Calculated properties

Task: estimate the GGA-PBEsol result for rhombohedral Mg5Zn2O7 (space group R-3m, #166) (+4.5% uniaxial strain along [11-20], other dimensions held).
Answer: calculated bandgap energy 2.67 eV

Q: What does r²SCAN give for tetragonal YSiGeTaO8 (space group I-4m2, #119)?
A: The hole effective mass mh* harmonically averaged over directions is 2.607 mₑ.

Task: estimate the HSE06@PBE result for tetragonal Rb2PtCl4 (space group P4/mmm, #123).
Answer: calculated bandgap energy 3.52 eV

Q: What does r²SCAN+D3(BJ) give for rhombohedral ReSTe (space group R3m, #160) (+2% biaxial strain in the (0001) plane, other dimensions held)?
A: The mean NN distance is 2.499 angstrom, the shortest Re–neighbor distance in the first coordination shell is 2.371 angstrom and the longest center-to-vertex distance in the Re coordination polyhedron is 2.371 angstrom.

Task: estimate the rev-vdW-DF2 result for orthorhombic SnGeO2 (space group Cmc21, #36).
Answer: cell parameter a 4.700 angstrom, unit-cell edge length b 4.900 angstrom, cell parameter along the c axis 11.47 angstrom, density ρ 5.615 g/cm^3 and mean NN distance 1.985 angstrom

Task: estimate the GGA-PBEsol result for orthorhombic Pb3ZrTi2O9 (space group Pmm2, #25) (-4.5% biaxial strain in the (010) plane, other dimensions held).
Answer: ΔE vs. the undeformed cell 50.60 meV/atom and direction-averaged in-plane stress σip (positive for tension) -15.06 GPa

Task: estimate the GGA-PBE result for LaAlO3 (space group Imma) (at 9 GPa).
Answer: V/N 10.7 A^3/atom
When LaAlO3 (Pm-3m) at ambient pressure is measured, the volume is 11.08 Å³/atom (diffraction).

Q: What does GW (G0W0 from PBE) give for tetragonal Sc2AlN3 (space group I-4m2, #119)?
A: The calculated lowest direct band-gap energy E_dir is 3.505 eV.